Calculated properties

Task: estimate the WC result for barium calcium tungsten oxide (BaCaW₂O₈) in I4̄, no. 82.
Answer: formation energy -2.75 eV per atom

Task: estimate the HSE06 result for Ag<sub>3</sub>SF in No. 146.
Answer: computed band gap 1.51 eV

Q: What does HSE06 give for LuLiS<sub>2</sub> in No. 166 (remark: doubtful: it includes the strain energy of another functional's geometry)?
A: The formation energy is -2.01 eV per atom.

Task: estimate the MACE-MPA-0 (machine-learned potential) result for Sn<sub>2</sub>Os<sub>3</sub>Nb<sub>2</sub> in No. 160.
Answer: volume 17.8 Å³ per atom

Task: estimate the r2SCAN result for AlGa<sub>3</sub>N<sub>2</sub>Sb<sub>2</sub> in No. 156.
Answer: lowest optical phonon at the zone centre (negative if imaginary) -30.12 cm⁻¹

Task: estimate the r2SCAN result for AlZrC<sub>2</sub> in No. 123.
Answer: formation energy -0.10 eV per atom

Task: estimate the r2SCAN result for Mg3Cd2HgTe6 in P3m1 (remark: without LO-TO splitting).
Answer: highest zone-center phonon frequency 274 cm⁻¹

Q: What does HSE06 give for gallium phosphate in No. 82 (+1.5% uniaxial strain along [110], other dimensions held)?
A: The computed band gap is 6.84 eV.
In experiments on unstrained GaPO4 (P3121), the band gap is 7.1 eV.